{"compound": "Pt", "method": "GGA-PBE", "c44 [GPa]": 63.76, "Voigt-Reuss-Hill Poisson ratio ν_VRH": 0.398, "longitudinal wave speed c_L in a polycrystal [km s⁻¹]": 3.945, "v_t (polycrystal) [km s⁻¹]": 1.623, "Θ_D (elastic) [K]": 218.8, "measured": "C44 76.5 GPa (fcc), Poisson's ratio 0.39 (298 K), longitudinal speed of sound 4.131 km/s (298 K, quasi-isotropic), transverse speed of sound 1730 m/s (293 K), Debye temperature 240 K (calorimetric, low-temperature limit)"}
{"compound": "TiCrC", "space_group": "P3m1", "method": "MACE-MPA-0 (machine-learned potential)", "c44 [GPa]": 69.63, "Voigt-Reuss-Hill Poisson ratio ν_VRH": 0.308, "longitudinal wave speed c_L in a polycrystal [km s⁻¹]": 7.448, "v_t (polycrystal) [km s⁻¹]": 3.921, "Θ_D (elastic) [K]": 583.4}
{"compound": "SmNd", "space_group": "P63/mmc", "method": "MACE-MPA-0 (machine-learned potential)", "c44 [GPa]": 16.34, "Voigt-Reuss-Hill Poisson ratio ν_VRH": 0.258, "longitudinal wave speed c_L in a polycrystal [km s⁻¹]": 2.869, "v_t (polycrystal) [km s⁻¹]": 1.639, "Θ_D (elastic) [K]": 166.1}
{"compound": "ordered InTe0.5Se0.5", "space_group": "P4/mmm, tetragonal", "method": "DFT-LDA", "c44 [GPa]": 4.02, "Voigt-Reuss-Hill Poisson ratio ν_VRH": 0.414, "longitudinal wave speed c_L in a polycrystal [km s⁻¹]": 2.953, "v_t (polycrystal) [km s⁻¹]": 1.129, "Θ_D (elastic) [K]": 130.8}
{"compound": "MgSnN2", "space_group": "R3m", "method": "PET-OMAD-S+D3(BJ) (machine-learned potential)", "c44 [GPa]": 45.20, "Voigt-Reuss-Hill Poisson ratio ν_VRH": 0.307, "longitudinal wave speed c_L in a polycrystal [km s⁻¹]": 6.250, "v_t (polycrystal) [km s⁻¹]": 3.301, "Θ_D (elastic) [K]": 458.6}
{"compound": "fluorite-type PtAl2", "method": "DFT-LDA", "c44 [GPa]": 42.64}
{"compound": "Ti2Si3C5", "space_group": "R3m", "method": "SevenNet-l3i5+D3(BJ) (machine-learned potential)", "c44 [GPa]": 19.23, "Voigt-Reuss-Hill Poisson ratio ν_VRH": 0.364, "longitudinal wave speed c_L in a polycrystal [km s⁻¹]": 8.003, "v_t (polycrystal) [km s⁻¹]": 3.696, "Θ_D (elastic) [K]": 554.2}
{"compound": "Hf2TiN2 (hafnium titanium nitride)", "space_group": "R3m, rhombohedral", "method": "SevenNet-0 (machine-learned potential)", "c44 [GPa]": 27.93, "Voigt-Reuss-Hill Poisson ratio ν_VRH": 0.370, "longitudinal wave speed c_L in a polycrystal [km s⁻¹]": 4.663, "v_t (polycrystal) [km s⁻¹]": 2.121, "Θ_D (elastic) [K]": 300.7}
{"compound": "InGaAlP3 (indium gallium aluminum phosphide)", "space_group": "P3m1, trigonal", "method": "SevenNet-0 (machine-learned potential)", "c44 [GPa]": 25.52, "Voigt-Reuss-Hill Poisson ratio ν_VRH": 0.319, "empirically estimated Vickers hardness [GPa]": 4.402, "longitudinal wave speed c_L in a polycrystal [km s⁻¹]": 5.424, "v_t (polycrystal) [km s⁻¹]": 2.797, "Θ_D (elastic) [K]": 329.7}
{"compound": "L12 NbRu3", "space_group": "Pm-3m", "method": "GGA-PBE", "c44 [GPa]": 168.0, "Voigt-Reuss-Hill Poisson ratio ν_VRH": 0.292, "longitudinal wave speed c_L in a polycrystal [km s⁻¹]": 6.328, "v_t (polycrystal) [km s⁻¹]": 3.427, "Θ_D (elastic) [K]": 462.4}
{"compound": "Hf3AlC2 (hafnium aluminum carbide)", "space_group": "P63/mmc, hexagonal", "system": "using the Ti3AlC2 cell parameters", "method": "MACE-MPA-0 (machine-learned potential)", "c44 [GPa]": 187.3, "Voigt-Reuss-Hill Poisson ratio ν_VRH": 0.294, "longitudinal wave speed c_L in a polycrystal [km s⁻¹]": 6.528, "v_t (polycrystal) [km s⁻¹]": 3.525, "Θ_D (elastic) [K]": 502.1}
{"compound": "K4CdAs2 (potassium cadmium arsenide)", "space_group": "R-3m, rhombohedral", "method": "PET-MAD-S 1.6 (machine-learned potential)", "c44 [GPa]": 3.16, "Voigt-Reuss-Hill Poisson ratio ν_VRH": 0.322, "longitudinal wave speed c_L in a polycrystal [km s⁻¹]": 3.132, "v_t (polycrystal) [km s⁻¹]": 1.606, "Θ_D (elastic) [K]": 158.7}
{"compound": "CsAu3S2 (cesium gold sulfide)", "space_group": "P-3m1, trigonal", "method": "MACE-MPA-0 (machine-learned potential)", "c44 [GPa]": 3.24, "Voigt-Reuss-Hill Poisson ratio ν_VRH": 0.360, "longitudinal wave speed c_L in a polycrystal [km s⁻¹]": 1.515, "v_t (polycrystal) [km s⁻¹]": 0.709, "Θ_D (elastic) [K]": 73.36}
{"compound": "InGa5As6", "space_group": "P3m1", "method": "PET-OMAD-S (machine-learned potential)", "c44 [GPa]": 28.39}
{"compound": "intermetallic Y2CoSn8", "space_group": "P4/mmm, tetragonal", "method": "SevenNet-0 (machine-learned potential)", "c44 [GPa]": 5.91, "Voigt-Reuss-Hill Poisson ratio ν_VRH": 0.431, "longitudinal wave speed c_L in a polycrystal [km s⁻¹]": 3.212, "v_t (polycrystal) [km s⁻¹]": 1.116, "Θ_D (elastic) [K]": 130.0}
{"compound": "Hg3S2Te", "space_group": "P3m1", "method": "DFT-LDA", "remark": "doubtful", "c44 [GPa]": 11.67, "Voigt-Reuss-Hill Poisson ratio ν_VRH": 0.409, "longitudinal wave speed c_L in a polycrystal [km s⁻¹]": 3.007, "v_t (polycrystal) [km s⁻¹]": 1.180, "Θ_D (elastic) [K]": 131.8}